Computed values

Crystal; Space group; Functional; Remark; ΔEf [eV/atom]; measured
Sc3AsSeS; Imm2; r2SCAN; -; -1.89; -
LaAgIn2Al; I-4m2, no. 119; PET-OMat-S (machine-learned potential); -; -0.33; -
Pt3Rh3Al2; Pmmm, no. 47; HSE06; -; -0.75; -
Ti2TaW6; C2/m; vdW-DF-cx; doubtful: it includes the strain energy of another functional's geometry; -0.07; -
Ag5F4Br; I4/m; r2SCAN; -; -1.03; -
TaPtS2Se2; Pm, no. 6; rev-vdW-DF2; -; -0.62; -
Fe7Ge; I4/mmm, no. 139; r2SCAN; -; -0.06; -
ordered LaAl0.75Ga0.25; C2/m, no. 12; PET-OMAD-S (machine-learned potential); -; -0.46; -
SrNiHgGa2; P4/mmm, no. 123; r2SCAN; -; -0.31; -
UAu2; Cmmm, no. 65; HSE06; doubtful: it includes the strain energy of another functional's geometry; -0.55; -
CePt; R-3m, no. 166; rSCAN; doubtful: it includes the strain energy of another functional's geometry; -0.41; CePt (Cmcm): formation enthalpy -207.6 kJ/mol (298 K, high temperature calorimetry)
LaFeO3; P4/mbm, no. 127; LAK; doubtful: it includes the strain energy of another functional's geometry; -2.84; LaFeO3 (Pnma): formation enthalpy -1374 kJ/mol (298 K)
Sc3Zn4; I4/mmm, no. 139; MACE-MPA-0 (machine-learned potential); -; -0.21; -
ZrMn6GaPb5; P-6m2, no. 187; vdW-DF-cx; "not the ground state; doubtful: it includes the strain energy of another functional's geometry"; 0.22; -
CaLaIrPt; Amm2; vdW-DF-cx; -; -0.72; -
IrNiCoCu; P3m1, no. 156; LDA; -; 0.11; -